## Au2Al (space group P-62m)
rev-vdW-DF2 results
mean density of states in a window of roughly ±0.2 eV centred on EF: 0.371 states/eV per atom

## Zn3Cu2Ni (space group P4/mmm)
DFT-PBEsol results
mean density of states in a window of roughly ±0.2 eV centred on EF: 0.357 states/eV per atom
free-carrier plasma energy in the c direction: 8.373 eV
direction-averaged ρλ: 8.227 10⁻¹⁶ Ω m²
ab-plane ρ × λ: 8.558 10⁻¹⁶ Ω m²
bulk resistivity × MFP, c direction: 7.637 10⁻¹⁶ Ω m²

## CaMgGe2Al (space group I-4m2)
DFT (LDA) results
mean density of states in a window of roughly ±0.2 eV centred on EF: 0.328 states/eV per atom

## HfCuN2 (space group I41/amd)
DFT-PBEsol results
mean density of states in a window of roughly ±0.2 eV centred on EF: 0.438 states/eV per atom
arithmetic mean of the Voigt and Reuss shear moduli: 84.42 GPa
E_Hill: 221.0 GPa
elastic tensor component C11: 453.3 GPa
elastic tensor component C12: 188.9 GPa
elastic tensor component C13: 140.5 GPa

## V4NbMo (space group F-43m)
WC results
remark: doubtful: the average over energy may be far from the value at the Fermi level itself, and can even change the other way
mean density of states in a window of roughly ±0.2 eV centred on EF: 0.608 states/eV per atom

## InCuHf (space group P63/mmc)
r2SCAN+SOC results
mean density of states in a window of roughly ±0.2 eV centred on EF: 0.707 states/eV per atom

## Ta2GaTiC4 (space group P2/m)
r2SCAN+D3(BJ)+SOC results
mean density of states in a window of roughly ±0.2 eV centred on EF: 0.204 states/eV per atom

## GaZnBa (space group P63/mmc), using the SrZnGa cell parameters
HSEsol results
remark: doubtful: it relaxed to a cell whose proportions differ from the given one's by over 8%
mean density of states in a window of roughly ±0.2 eV centred on EF: 0.663 states/eV per atom

## Cr3Sr2As2O2 (space group I-4m2), biaxially strained by -1% in the (001) plane
DFT (LDA) results
mean density of states in a window of roughly ±0.2 eV centred on EF: 0.588 states/eV per atom
spin polarization near the Fermi level: 43.65 %
maximum site-projected spin moment: 3.079 μ_B
lab value: unstrained Cr3Sr2As2O2 (I4/mmm): ordered moment 2.19 μB (for Cr, 4 K, neutron powder diffraction)

## CuIrScMg (space group F-43m)
r2SCAN+SOC results
mean density of states in a window of roughly ±0.2 eV centred on EF: 0.470 states/eV per atom

## Pt8Ta (space group I4/mmm), -0.8% axial strain in the [100] direction
r2SCAN+D3(BJ)-ATM results
mean density of states in a window of roughly ±0.2 eV centred on EF: 0.824 states/eV per atom
E_strained − E_unstrained: 0.809 meV/atom
uniaxial stress (tension positive): -2.051 GPa

## A15 AuV3, using the V3Ga cell parameters
revTPSS results
mean density of states in a window of roughly ±0.2 eV centred on EF: 1.484 states/eV per atom
spin polarization near the Fermi level: 4.92 %
maximum site-projected spin moment: 0.280 μ_B

## HfNbCN (space group Pmma)
LDA (VWN)+SOC results
mean density of states in a window of roughly ±0.2 eV centred on EF: 0.312 states/eV per atom

## Sn2Cu4Ti3 (space group P-62m)
optB88-vdW results
mean density of states in a window of roughly ±0.2 eV centred on EF: 0.612 states/eV per atom

## ε-FeSi-type NiSi
WC results
remark: doubtful: the average over energy may be far from the value at the Fermi level itself, and can even change the other way
mean density of states in a window of roughly ±0.2 eV centred on EF: 0.334 states/eV per atom

## ZnAgCu (space group I4mm)
SOGGA results
mean density of states in a window of roughly ±0.2 eV centred on EF: 0.254 states/eV per atom

## Al2RhNi (space group R3m), using the NiAgAl2 cell parameters
DFT-PBEsol results
mean density of states in a window of roughly ±0.2 eV centred on EF: 0.694 states/eV per atom
mean Fermi speed: 3.797 10⁵ m/s

## GaIrMg (space group I4mm), biaxially strained by +1% in the (001) plane
hybrid DFT (HSE06) results
mean density of states in a window of roughly ±0.2 eV centred on EF: 0.263 states/eV per atom
mean Fermi speed: 3.268 10⁵ m/s
E_strained − E_unstrained: 2.360 meV/atom
mean in-plane stress (negative in compression): 2.376 GPa

## W2ZrTa3 (space group P4/mmm), +2% axial strain in the [001] direction
r2SCAN+SOC results
mean density of states in a window of roughly ±0.2 eV centred on EF: 0.906 states/eV per atom
E_strained − E_unstrained: 3.885 meV/atom
uniaxial stress (tension positive): 3.521 GPa

## In2AuCu5 (space group I4/mmm)
OFR2 results
mean density of states in a window of roughly ±0.2 eV centred on EF: 0.282 states/eV per atom

## Cr3Nb (space group Immm), using the VCr3 cell parameters
DFT (r2SCAN) results
mean density of states in a window of roughly ±0.2 eV centred on EF: 0.541 states/eV per atom
mean Fermi speed: 5.866 10⁵ m/s

## ordered HfSi0.5Ge0.5 (space group Amm2), using the Ti2SiGe cell parameters
LAK results
mean density of states in a window of roughly ±0.2 eV centred on EF: 0.213 states/eV per atom

## Au3Sr2Ge (space group R-3m), biaxially strained by -1.5% in the (0001) plane
WC results
mean density of states in a window of roughly ±0.2 eV centred on EF: 0.431 states/eV per atom

## AgSb2Sn (space group P4mm)
DFT (r2SCAN) results
mean density of states in a window of roughly ±0.2 eV centred on EF: 0.514 states/eV per atom
mean Fermi speed: 8.962 10⁵ m/s

## TiGe (space group P213)
hybrid DFT (HSE06) results
mean density of states in a window of roughly ±0.2 eV centred on EF: 0.654 states/eV per atom

## TiN, biaxially strained by +2.4% in the (111) plane
hybrid DFT (HSE06) results
mean density of states in a window of roughly ±0.2 eV centred on EF: 0.334 states/eV per atom
mean Fermi speed: 8.828 10⁵ m/s
E_strained − E_unstrained: 20.58 meV/atom
mean in-plane stress (negative in compression): 14.14 GPa

## Nb2PtS4Se2 (space group C2/m)
r2SCAN+D3(BJ) results
mean density of states in a window of roughly ±0.2 eV centred on EF: 0.169 states/eV per atom

## Pt2AgZn (space group Pmmm)
DFT (LDA) results
mean density of states in a window of roughly ±0.2 eV centred on EF: 0.339 states/eV per atom
mean Fermi speed: 8.002 10⁵ m/s

## RuGa2Al6 (space group P-62m)
DFT-PBEsol results
mean density of states in a window of roughly ±0.2 eV centred on EF: 0.273 states/eV per atom
arithmetic mean of the Voigt and Reuss shear moduli: 49.25 GPa
E_Hill: 126.5 GPa
elastic tensor component C11: 188.2 GPa
elastic tensor component C12: 73.42 GPa
elastic tensor component C13: 60.90 GPa

## PdBa (space group R-3m)
DFT-PBEsol results
remark: doubtful
mean density of states in a window of roughly ±0.2 eV centred on EF: 0.654 states/eV per atom
mean Fermi speed: 2.263 10⁵ m/s
direction-averaged Drude plasma frequency: 1.896 eV
free-carrier plasma energy in the c direction: 2.058 eV

## AuTi3 (space group P4/mmm)
hybrid DFT (HSE06) results
mean density of states in a window of roughly ±0.2 eV centred on EF: 0.559 states/eV per atom
mean Fermi speed: 2.938 10⁵ m/s

## Ga4MgSr (space group P-6m2)
rMS-RPBEl results
mean density of states in a window of roughly ±0.2 eV centred on EF: 0.291 states/eV per atom